When monoclinic Ga₄S₂SeTe (space group Cm, no. 8) is calculated with rVV10 (remark: without LO-TO splitting), the highest phonon wavenumber at q = 0 (without LO–TO splitting) is 314 cm⁻¹.
When monoclinic Ta₅Ti₂W (space group C2, no. 5) is calculated with PBEsol, the calculated density is 14.43 g cm⁻³, the average nearest-neighbor distance is 2.746 Å, the unit-cell parameter a is 5.633 Å, the lattice parameter b is 9.136 Å, the length of lattice vector c is 5.619 Å and the β (conventional cell) is 109.5 degrees.
We ran PBEsol on orthorhombic AlMn₄Tl (space group Cmmm, no. 65) and found that its E_f is 0.2 eV/atom.
In experiments on BaClF (P4/nmm), the volume is 23.25 Å³/atom (diffraction). We ran HSE06 on matlockite-type BaClF and found that its volume per atom is 24 Å^3/atom.
We ran SevenNet-l3i5+D3(BJ) (machine-learned potential) on tetragonal InNaO₄Pb (space group I4̄, no. 82) (remark: without LO-TO splitting) and found that its highest phonon wavenumber at q = 0 (without LO–TO splitting) is 607 cm⁻¹.
When cubic AlMoNbNi (space group F4̄3m, no. 216) is calculated with PET-OMat-S (machine-learned potential), the compression modulus is 175 GPa.
When triclinic Ba₂SSe₇Sr₂Ti₂ (space group P1, no. 1) is calculated with PBEsol, the v_L (polycrystal) is 3.243 km s⁻¹, the transverse elastic wave velocity in the polycrystal is 1.658 km s⁻¹ and the Θ_D (elastic) is 180.9 K.
When monoclinic TaTi₂W₅ (space group C2/m, no. 12) (biaxially strained by +4.5% in the (001) plane, cell otherwise fixed) is calculated with EAM (force field), the energy difference ΔE with respect to the unstrained lattice is 95.85 meV/atom and the mean in-plane stress σ_∥ (positive = tensile) is 19.20 GPa.
We ran r2SCAN+SOC on cubic AlCuIr₂ (space group Fm3̄m, no. 225) and found that its density of states within about 0.2 eV of the Fermi energy is 0.923 states/eV per atom.
Experimentally, RbCdCl3 (Pnma) has a volume of 26.90 Å³/atom (diffraction). When RbCdCl3 (space group P63/mmc) is calculated with r²SCAN, the volume per atom is 29 Å^3/atom.
Experiment gives AlGa3N4 (alloy, P63mc) a band gap of 3.95 eV (film, 106 nm, 300 K, spectroscopic ellipsometry). We ran HSE06 on orthorhombic AlGa₃N₄ (space group Pmm2, no. 25) and found that its computed minimum direct band gap is 3.543 eV.
We ran PBEsol on orthorhombic Cs₂Pd₃Se₄ (space group Fmmm, no. 69) and found that its lowest Γ-point phonon frequency excluding acoustic modes (imaginary reported as negative) is 46.77 cm⁻¹.
When triclinic BiBr₃Cl₃HgK (space group P1, no. 1) is calculated with AM05, the E_f is -1.1 eV/atom.
When ScHfIrAg (space group F-43m) (on the lattice of ScHfIrRh) is calculated with LDA, the density of states within about 0.2 eV of the Fermi energy is 0.729 states/eV per atom and the average electron speed at the Fermi level is 4.103 10⁵ m/s.
When monoclinic calcium tungstate (CaWO₄) (space group P2/c, no. 13) is calculated with LDA, the computed band-gap energy is 3.1 eV.
We ran HSE06 on Mn2FeSn3 (space group Cmmm) and found that its computed band-gap energy is 0.0 eV.